hafnium osmium iridium silicide Hf9Os3IrSi in P6_3/mmc by DFT-r2SCAN => magnetic moment per atom 0.00 μB/atom
cubic Ag2O in Pn-3m by r2SCAN+rVV10 => formation energy from the elements -0.13 eV atom⁻¹; vs experimental value: formation enthalpy = -30.56 kJ/mol (298 K)
barium iron zirconium oxide Ba2FeZrO6 in Fm-3m by r2SCAN+U => density ρ 6.34 g/cm^3, density of states at the Fermi level 0.142 per eV per atom
ruthenium rhenium chloride RuReCl6 in P-31m by r2SCAN+rVV10 => magnetic moment per atom 0.00 μB/atom
Sn2P2S6 in P1 by DFT-HSE06 => calculated smallest direct gap 2.79 eV
Nb2CN in I-42m by DFT-r2SCAN => calculated band-gap energy 0.00 eV
iron thallium arsenide FeTlAs in P4/mmm by DFT-r2SCAN => E_compound − E_competing phases 42 meV atom⁻¹, density of states at the Fermi level 0.36 per eV per atom
V4HO5 in P2/c by r2SCAN+U => volume 10.1 Å³/atom
vanadium rhenium bromide VReBr6 in R-3 by r2SCAN+U => density ρ 5.60 g/cm^3
strontium yttrium oxide SrY2O4 in Cmcm by DFT-HSE06 => calculated smallest direct gap 4.76 eV; vs experimental value: SrY2O4 (Pnma): band gap = 6.1 eV (vacuum-ultraviolet reflectance)
Fe4Rh3Ir in Im-3m by DFT-r2SCAN => density ρ 11.19 g/cm^3, E_coh 5.48 eV atom⁻¹, density of states at the Fermi level 0.857 per eV per atom
FeOBr in Pmmn by r2SCAN+U+rVV10 => magnetic moment per atom 0.00 μB/atom
Ba5Te4Se in I4/m, temperature: 300 by Boltzmann equation in PET-MAD (on a structure that the potential relaxed and DFT didn't) => MLIP-BTE ⟨κ_lat⟩ at room temperature 3.70 W/(m·K), lattice thermal conductivity along the most conductive direction at room temperature from the Boltzmann transport equation with a machine-learned potential 3.90 W/(m·K), MLIP-BTE phonon thermal conductivity at room temperature, minimised over all directions 3.60 W/(m·K), κph anisotropy ratio (max/min, 300 K, MLFF + BTE) 1.07, directionally averaged lattice thermal conductivity κL of the isotopically pure crystal at room temperature from the phonon BTE with an ML potential 3.80 W/(m·K), avg. phonon linewidth/frequency (300 K, BTE, ML potential) 1.5 %
TiO2(B) by r2SCAN+U => formation energy from the elements -3.29 eV atom⁻¹; vs experimental value: TiO2 (rutile, P42/mnm): formation enthalpy = -945 kJ/mol (298.15 K)
Zr8H9 in F-43m by DFT-r2SCAN => formation energy from the elements -0.44 eV atom⁻¹
lithium silver aluminum selenide LiAgAl2Se4 in I-4 by DFT-HSE06 => calculated smallest direct gap 3.18 eV
Mg2Ga2O5 in Cm by DFT-r2SCAN => density ρ 4.89 g/cm^3, E_coh 5.02 eV atom⁻¹
AlCdGeN3 in Cc by r2SCAN, on the structure from HSEsol, of the electrons alone, at long wavelengths => n (r²SCAN) 2.294, r²SCAN-calculated refractive index anisotropy Δn 0.051
intermetallic NaPb3 in Pm-3m by DFT-r2SCAN => density ρ 9.13 g/cm^3, E_compound − E_competing phases -20 meV atom⁻¹, E_coh 2.54 eV atom⁻¹, density of states at the Fermi level 0.63 per eV per atom
Eu3As2O8 in R-3m by HISS => calculated HISS band gap 2.94 eV, calculated HISS minimum direct gap minus fundamental gap 0.02 eV
BiVO4 in P3221 by DFT-PBE => density ρ 4.86 g/cm^3, E_compound − E_competing phases 23 meV atom⁻¹, E_coh 5.36 eV atom⁻¹; vs experimental value: BiVO4 (pucherite, Pbcn): density = 6.57 g/cm³
intermetallic Y2RuGa6 in Fm-3m by DFT-PBE => density ρ 6.83 g/cm^3, E_compound − E_competing phases 26 meV atom⁻¹, E_coh 3.98 eV atom⁻¹, density of states at the Fermi level 0.55 per eV per atom
CoF3·2H2O in C2/m by r2SCAN+rVV10 => magnetic moment per atom 0.00 μB/atom
potassium cobalt zirconium oxide K2CoZrO4 in I-4 by r2SCAN+U => volume 16.9 Å³/atom